Calculated properties

Compound & Space group & System & Theory & Remark & Result & expt. \\
\hline
copper metavanadate (CuV₂O₆) & P1̄ & - & r2SCAN+U+rVV10 & - & highest magnetic moment on any atom 0.68 Bohr magnetons; saturation magnetisation μ_0M_s 0.00 T; E(lowest non-FM order) − E(FM) -7 meV per magnetic atom & CuV2O6 (triclinic, P-1): ordered moment = 0.7 μB (for Cu, 0 K, powder neutron diffraction with NMR extrapolation) \\
GeTa₄S₈ & P6₃/mmc & - & r2SCAN+rVV10 & - & area-averaged γ of the equilibrium crystal shape (ECS) 0.49 J m⁻²; fractional area of the dominant set of symmetry-equivalent faces on the Wulff polyhedron 64 %; flatness of the equilibrium crystal habit 3.95; elongation of the equilibrium morphology 1; equilibrium morphology sphericity 0.69; formation energy at a particle size of 5 nm -1.017 eV atom⁻¹ & - \\
barium palladium oxide (Ba₉Pd₆O₂) & R3 & (011̄2) face & r2SCAN meta-GGA & - & specific surface energy 0.5 J m⁻² & - \\
tricalcium silicate (Ca₃SiO₅) & R3m & - & r2SCAN meta-GGA & - & mean atomic volume 13 Å³/atom & volume = 13.10 Å³/atom (diffraction) \\
Er₁₀ZrCoNi₇Bi₁₁ & P1 & - & r2SCAN+rVV10 & - & rigidity modulus 51 GPa; modulus of elasticity 129 GPa & - \\
Cs4CaI6 & R-3c & - & r2SCAN+rVV10 & - & rigidity modulus 7 GPa; modulus of elasticity 18 GPa & - \\
CaIn2As2 & P63/mmc & - & r2SCAN meta-GGA & - & net spin moment 0.0 Bohr magnetons per atom & - \\
Sc4C2SbF2 & P63/mmc & - & r2SCAN meta-GGA & - & rigidity modulus 62 GPa; modulus of elasticity 156 GPa & - \\
TiVC & R-3m & - & r2SCAN meta-GGA & - & K0 183 GPa & - \\
intermetallic Zr₂Co₃Al(0001) slab & P6₃/mmc & - & r2SCAN meta-GGA & - & specific surface energy 2.1 J m⁻² & - \\
Ba₆Ga₁₀Al₂O₂₃(O₂) & P1 & - & r2SCAN meta-GGA & - & net spin moment 0.0 Bohr magnetons per atom & - \\
intermetallic ZrInAl₂(111) slab & I4/mmm & - & r2SCAN meta-GGA & - & work function φ 4.3 eV & - \\
vanadium rhenium carbide (VRe₄C₃) & P6̄m2 & - & r2SCAN meta-GGA & - & mean atomic volume 11 Å³/atom & - \\
intermetallic Mg₃Ag(0001) slab & P6₃/mmc & - & RPBE & - & chlorine adsorption energy calculated with the RPBE functional -1.69 eV; DFT-RPBE OH adsorption energy -1.51 eV; RPBE adsorption energy of Cl relative to that of OH -0.18 eV & - \\
potassium nickel molybdenum oxide (K₁₆NiMo₇O₃₂) & Pm & no spin & r2SCAN+U & - & D_calc 3.09 g cm⁻³ & - \\
KBa₅(BO₃)₃Te & I4/mcm & H interstitial & r2SCAN, against HSE06's band edges & - & depth of the donor charge transition level from the CBM 1.86 eV; acceptor energy level EA measured from the top of the valence band 0.36 eV; min(ET − EV, EC − ET) for the deepest defect level 0.36 eV; formation energy of interstitial H⁺ with the Fermi level at the valence band maximum 1.34 eV & - \\
titanium niobium nitride (Ti₃NbN₄) & Cmmm & - & r2SCAN meta-GGA & - & formation energy from the elements -1.7 eV atom⁻¹ & - \\
Hf5Zr4Pt18 & F-43m & interstitial H & r2SCAN meta-GGA & - & change in the cell's net magnetic moment due to a single hydrogen interstitial 0.00 Bohr magnetons & - \\
PbGe₇O₁₆ & P1 & - & r2SCAN meta-GGA & - & K0 17 GPa & - \\
Cs2CaAt2I2 & I4/mmm & - & r2SCAN+rVV10 & - & D_calc 4.56 g cm⁻³; energy relative to the most stable decomposition products 20 meV atom⁻¹ & - \\
intermetallic Dy₅Lu₃Ir₂Ga₂ & F4̄3m & - & r2SCAN meta-GGA & - & K0 73 GPa & - \\
Li₃CaLuSiN₄ & C2/m & - & r2SCAN meta-GGA & - & net spin moment 0.0 Bohr magnetons per atom & - \\
calcium metavanadate (CaV₂O₆) & I4/mmm & - & HSE06 hybrid DFT & - & calculated direct gap Eg^dir 2.88 eV & - \\
rubidium silver chloride (Rb₄Ag₃Cl₁₀) & I4/mmm & - & r2SCAN+rVV10 & - & formation energy from the elements -1.5 eV atom⁻¹ & - \\
Mn₅Ge₄O₁₈ & C2/m & - & r2SCAN meta-GGA & - & area-averaged γ of the equilibrium crystal shape (ECS) 0.74 J m⁻²; fractional area of the dominant set of symmetry-equivalent faces on the Wulff polyhedron 40 %; flatness of the equilibrium crystal habit 1.12; elongation of the equilibrium morphology 2.03; equilibrium morphology sphericity 0.80; formation energy at a particle size of 5 nm -1.794 eV atom⁻¹ & - \\
scandium gallium oxide (ScGaO₃) & Pna2₁ & - & r2SCAN meta-GGA & without LO-TO splitting & highest optical phonon frequency at Γ 783 cm^-1 & - \\
TcGa₃₁Sn₇Sb₁₆AsTe₈ & Cm & - & r2SCAN+rVV10 & - & formation energy from the elements -0.2 eV atom⁻¹ & - \\
NdBi₁₅SbOSe₁₀ & Pm & - & r2SCAN+rVV10 & - & D_calc 8.16 g cm⁻³; energy relative to the most stable decomposition products 67 meV atom⁻¹; density of states at the Fermi level 0.16 per eV per atom & - \\
MgZn7O8 & Cm & - & DD-r2SCANH with spin-orbit coupling & - & calculated band-gap energy 3.8 eV & - \\
Mg₈Nb₇O₂₃(SO₄)N & Pm & - & r2SCANh & - & mean atomic volume 13 Å³/atom & - \\
titanium tungsten nitride (Ti₂W₃N₅) & Cm & (001) face & r2SCAN meta-GGA & - & specific surface energy 2.3 J m⁻² & - \\
intermetallic Co₃Cu₄ & I4/mmm & - & r2SCAN meta-GGA & - & formation energy from the elements 0.1 eV atom⁻¹ & - \\